DFT results

HSE06 hybrid DFT run on SrTlO6I (P312) finished: computed band gap E_g = 3.24 eV
HSE06 hybrid DFT run on Hf2MoCu (P4/mmm), on the lattice of Hf2MoPt finished: computed band gap E_g = 0.00 eV
HSE06 hybrid DFT run on Li6S2Se (I4/mmm, #139), under biaxial strain of +0.75% in the (001) plane finished: computed band gap E_g = 4.12 eV
AM05 run on Hf3TaAs (Pm-3m, #221) finished: computed band gap E_g = 0.00 eV
HISS run on 2H-WSe2, applied [11-20]–[1-100] shear of +3.6% finished: computed band gap E_g = 1.59 eV; vs expt.: unstrained WSe2 (2H, P63/mmc): band gap 1.2 eV
HSE06 hybrid DFT run on HfNi6Sb (P4/mmm, #123) finished: computed band gap E_g = 0.00 eV
WC run on NbVW (I4mm, #107) finished: computed band gap E_g = 0.00 eV
HSE06 hybrid DFT run on ordered BeCd0.5Zn1.5Te3 (P3m1, #156), applied [1-100]–[11-20] shear of +3% finished: computed band gap E_g = 2.10 eV
HSE12 run on GaTaO4 (F-43m, #216) finished: computed band gap E_g = 6.84 eV; vs expt.: GaTaO4 (P2/c): band gap 4.61 eV (powder, diffuse reflectance)
r²SCAN+rVV10 run on B1 YN, applied [001]–[110] shear of +3.6% finished: computed band gap E_g = 0.45 eV; vs expt.: unstrained YN (Fm-3m): band gap 1.5 eV
GGA-PBEsol run on B2 CoFe, -3% (111) biaxial strain, out-of-plane dimension fixed finished: computed band gap E_g = 0.00 eV; vs expt.: unstrained CoFe (phase not stated): band gap 0 eV (metallic, no gap)
evGW0@r²SCAN run on TiSi2-type RuAl2 finished: computed band gap E_g = 1.07 eV; vs expt.: band gap 0.3 eV (polycrystal, 95% dense, Arrhenius fit of resistivity above 500 K)
SOGGA run on CuNiP (F-43m, #216) finished: computed band gap E_g = 0.00 eV
HISS run on NbRh5 (Cmmm, #65), +2.4% (001) biaxial strain, out-of-plane dimension fixed finished: computed band gap E_g = 0.00 eV
HSE06 hybrid DFT run on Y2Ge2O7 (C2/m) finished: computed band gap E_g = 5.90 eV
evGW0@r²SCAN run on HgGa2S2Se2 (C2, #5), under an applied pressure of 1 GPa finished: computed band gap E_g = 2.50 eV
DD-RSH-CAM run on KLu2NbO6 (R3, #146) finished: computed band gap E_g = 6.78 eV
revTPSS run on CuAl (Pmma), on the lattice of AgAl finished: computed band gap E_g = 0.00 eV; vs expt.: unstrained CuAl (C2/m): band gap 0 eV (metallic, no gap)
HSE06 hybrid DFT run on CoNiVSi3 (I2_12_12_1, #24) finished: computed band gap E_g = 0.47 eV
HSE06 hybrid DFT run on NbRuMo2 (F-43m, #216) finished: computed band gap E_g = 0.00 eV
HSEsol+SOC run on BaCd5 (P6/mmm), on the lattice of BaAg5 finished: computed band gap E_g = 0.00 eV
r²SCAN+D3(BJ)-ATM run on Cs2LiTlCl6 (Fm-3m), +1.5% biaxial strain in the (001) plane finished: computed band gap E_g = 2.03 eV
BEEF-vdW run on ordered Ba0.5Ca0.5AgSn (C2, #5) finished: computed band gap E_g = 0.00 eV
GLLB-SC run on LiNbO2 (P6_3/mmc, #194), +2.4% (11-20) biaxial strain, out-of-plane dimension fixed finished: computed band gap E_g = 2.12 eV
HSE12s run on ordered Rb0.25K0.5Na0.25I (P2/m, #10) finished: computed band gap E_g = 4.65 eV
r2SCAN meta-GGA run on CaMg3C6 (Pm, #6) finished: computed band gap E_g = 1.57 eV
GW (G0W0 from HSE06) run on ordered CdBeS0.5Se1.5 (P3m1, #156) finished: computed band gap E_g = 2.55 eV
GW (G0W0 from HSE06) run on BaSrSn2S4 (P2/m), on the lattice of BaSrSn2Se4 finished: computed band gap E_g = 2.22 eV
HSE06 hybrid DFT run on ZnC4H4Se3S (P1, #1) finished: computed band gap E_g = 2.80 eV
r2SCAN meta-GGA run on Cd3Hg3S2Se4 (P-3m1), on the lattice of Cd3Sn3S2Se4 finished: computed band gap E_g = 0.00 eV
DFT-LDA run on ordered InP0.8As0.2 (I-4m2, #119) finished: computed band gap E_g = 0.30 eV
HSE06 hybrid DFT run on In2Al4P5Bi (P3m1) finished: computed band gap E_g = 0.34 eV